According to PET-MAD-S 1.6 (machine-learned potential), the bismuth selenide Bi2Se (P-3m1, trigonal) (under biaxial strain of +2% in the (10-10) plane) has a mean atomic volume of 32.5 Å3/atom.

According to PBEsol, Zr3CN (R-3) (-2% biaxial strain in the (0001) plane) has a calculated band-gap energy of 0.00 eV.

According to PBEsol, the indium gallium aluminum nitride InGa2Al3N6 (Cm, monoclinic) ([001] axis strained uniaxially by -0.5%) has a mean atomic volume of 11.5 Å3/atom.

At the PBE level, the calcium ruthenium oxide Ca3Ru2O7 (I4/mmm, tetragonal) shows a ρ_calc of 4.792 g cm⁻³, a mean nearest-neighbour distance of 2.074 Å, a lattice parameter a of 3.920 Å, a cell parameter along the c axis of 19.59 Å and a first-shell ⟨d⟩ at the Ca site of 2.686 Å.

According to WC, W3GeV5 (Fmm2, orthorhombic) has an electronic DOS in a window of about ±0.2 eV centered on the Fermi energy of 1.034 states/eV per atom.

According to PBEsol, alpha-Sr3P2O8 has a bulk modulus B0 of 95 GPa. Measurements on it find a bulk modulus of 89.5 GPa (powder, room-temperature synchrotron XRD in multianvil press to 20 GPa).

According to PW91, the tin silicide SnSi3 (P-4m2, tetragonal) has a calculated band-gap energy of 0.21 eV.

According to LDA, SnSi4C5 (I-4m2, tetragonal) (+3% equibiaxial strain in (100), other strain components zero) has a me* of 0.30 m_e.